| compound | symmetry | case | functional | volume [Å³/atom] | measured |
|---|---|---|---|---|---|
| Zn2STe | P3m1 | - | PET-OMat-S+D3(BJ) (machine-learned potential) | 24 | - |
| Co2SrGe2 | I4/mmm, tetragonal | - | RPBE | 18 | - |
| Sn4Ag3Au | Pmma, orthorhombic | - | DFT (PBEsol) | 22 | - |
| Mo3HfN4 | C2/m, monoclinic | +1.2% uniaxial strain along [100] | MACE-MPA-0 (machine-learned potential) | 11 | - |
| AlGa5P6 | Cm, monoclinic | -1% biaxial strain in the (001) plane | GFN1-xTB (tight binding) | 22 | - |
| PtRb2F6 | P-3m1, trigonal | - | PET-OMat-S (machine-learned potential) | 18 | - |
| fcc Rh | - | at 5 GPa | MEAM (force field) | 13 | Rh (Fm-3m) at ambient pressure: volume = 13.75 Å³/atom (diffraction) |
| Ge9Si | R3m | +2.4% biaxial strain in the (0001) plane | PET-OMAD-S (machine-learned potential) | 23 | - |
| ordered MoS1.75Se0.25 | Pm, monoclinic | - | PET-MAD-S 1.6+D3(BJ) (machine-learned potential) | 18 | - |
| TiBi2ZnO6 | Amm2, orthorhombic | - | DFT (PBE) | 16 | - |
| GaAl2N3 | Pm, monoclinic | - | PET-MAD-S 1.6 (machine-learned potential) | 11 | - |
| MgZnO2 | I-42d | - | PBE+D3(BJ) | 13 | - |